Simulation summary

With DFT (LDA), we obtain for Zn$_6$Cd$_2$S$_6$TeSe [Pm, #6] (biaxially strained by +3% in the (100) plane) a theoretical energy gap of 0.30 eV.
With DFT-PBEsol, we obtain for C$_2$Si$_5$ [R3m, #160] a theoretical energy gap of 0.00 eV.
Calculations on trirutile-type Ta$_2$MgO$_6$ with revPBE yield a theoretical energy gap of 2.89 eV. In experiments on Ta2MgO6 (P42/mnm), the optical gap is 4.28 eV (at an unstated temperature, from the absorption edge in transmission, on a single crystal).
With GW (G₀W₀@PBE), we obtain for Al$_3$ScN$_4$ [P$\bar{4}$3m, #215] a theoretical energy gap of 4.37 eV.
With HSE06@PBE, we obtain for Rb2S3 [Cmc21] (+0.5% biaxial strain in the (100) plane) a theoretical energy gap of 2.32 eV.
With HSE06@PBE, we obtain for Ga$_2$YN$_3$ [Cm, #8] (pressurized to 5 GPa) a theoretical energy gap of 2.49 eV.
Calculations on PbHfO2S [P4/mmm] (at 6 GPa) with HSE06@PBE yield a theoretical energy gap of 2.00 eV.
With DFT-PBEsol, we obtain for Zn$_3$STe$_2$ [C222, #21] (biaxially strained by +1.2% in the (001) plane) a theoretical energy gap of 1.06 eV.
Calculations on AlGa$_4$In$_3$Se$_8$ [P3m1, #156] (+1% uniaxial strain parallel to [1$\bar{1}$00]) with HSE06@PBE yield a theoretical energy gap of 1.21 eV.
With DFT-PBE, we obtain for Sn$_2$Ge$_5$Si [I$\bar{4}$2m, #121] a theoretical energy gap of 0.00 eV.
Calculations on TiZr$_3$S$_8$ [Amm2, #38] with hybrid DFT (HSE06) yield a theoretical energy gap of 1.29 eV.
Calculations on Mg2Pb [Fm-3m] (+0.75% biaxial strain in the (001) plane) with DFT-PBE yield a theoretical energy gap of 0.00 eV.
Calculations on SnIn$_4$Ag$_2$ [I4mm, #107] with DFT-PBEsol yield a theoretical energy gap of 0.00 eV.
Calculations on Ga$_3$AsSb$_2$ [Imm2, #44] (fixed In$_3$AsSb$_2$ cell) with DFT (r2SCAN) yield a theoretical energy gap of 0.00 eV.
With HSE06@PBE, we obtain for Zn$_2$Li$_3$SbO$_6$ [C2/m, #12] a theoretical energy gap of 4.69 eV.
Calculations on BiNbLi$_2$O$_6$ [R3, #146] ((0001) plane strained biaxially by -1.5%, remaining dimensions unchanged) with DFT-PBE yield a theoretical energy gap of 1.63 eV.
With hybrid DFT (HSE06), we obtain for hexagonal CsMgCl3 [P63/mmc] (-4.5% biaxial strain in the (0001) plane, other dimensions held) a theoretical energy gap of 6.78 eV. In the lab, unstrained CsMgCl3 (P63/mmc) shows a band gap of 8.5 eV.
Calculations on MgCl$_2$ [P6$_3$/mmc, #194] with DFT (r2SCAN) yield a theoretical energy gap of 4.30 eV. Experimentally, MgCl2 (R-3m) has a band gap of 9.2 eV.
Calculations on LaY5Al2O12 [Cm] (+1.12% shear strain between [001] and [010]) with HSE06@PBE yield a theoretical energy gap of 6.09 eV.
Calculations on Fe5Ni [Cmmm] (+1% uniaxial strain along [100]) with DFT (r2SCAN) yield a theoretical energy gap of 0.00 eV.
With DFT (LDA), we obtain for Sn$_5$Ge$_{11}$ [Pm, #6] (biaxially strained by +0.8% in the (001) plane) a theoretical energy gap of 0.00 eV.
With GLLB-SC, we obtain for a 2D form of ZrHf$_2$Se$_6$ (ε$_{biax}$ = +3% in plane) a theoretical energy gap of 1.71 eV.
With DFT (r2SCAN), we obtain for SnTh$_2$ [I4/mcm, #140] (fixed Th$_2$Ge cell) a theoretical energy gap of 0.00 eV.
Calculations on GaSb [F$\bar{4}$3m, #216] (fixed InSb cell) with WC yield a theoretical energy gap of 0.00 eV. In experiments on unstrained GaSb (zinc-blende, F-43m), the band gap is 0.68 eV (direct).